Calculated properties

[r2SCAN] MoCu4 (space group I4/mmm): cell volume per atom = 12.3 Å3/atom
[r2SCAN] Ca2Ni3GaGe4 (space group P-4m2): cell volume per atom = 16.7 Å3/atom
[r2SCAN] Ni2PtB (space group Cmcm): cell volume per atom = 10.4 Å3/atom
[r²SCAN+U+rVV10] Cs2VCl3F (space group Immm): cell volume per atom = 27.3 Å3/atom
[r2SCAN] HfMnAl (space group Imma): cell volume per atom = 16.7 Å3/atom
[r2SCAN] CrZn12 (space group I4/mmm): cell volume per atom = 14.5 Å3/atom
[r²SCAN+rVV10] YSb3S6 (space group P21/m): cell volume per atom = 24.4 Å3/atom
[r2SCAN] Ti4Fe5Ga (space group P4/mmm): cell volume per atom = 12.5 Å3/atom
[r²SCAN+rVV10] K2BeTe2 (space group Ibam): cell volume per atom = 32.3 Å3/atom
[r2SCAN] Ba2Pd3In6 (space group P-62m): cell volume per atom = 26.2 Å3/atom
[r2SCAN] Sc5GeO5 (space group C2/m): cell volume per atom = 14.5 Å3/atom
[r2SCAN] Ti2WGa2 (space group P4/mbm): cell volume per atom = 15.6 Å3/atom
[r²SCAN+rVV10] Rb9O2 (space group P21/m): cell volume per atom = 59.5 Å3/atom [expt.: volume 60.22 Å³/atom (diffraction)]
[r2SCAN] Ta3Mo4 (space group R-3m): cell volume per atom = 16.5 Å3/atom
[r2SCAN] SnSb2O6 (space group P-31m): cell volume per atom = 14.3 Å3/atom
[r2SCAN] Ti4Sb (space group Imma): cell volume per atom = 17.5 Å3/atom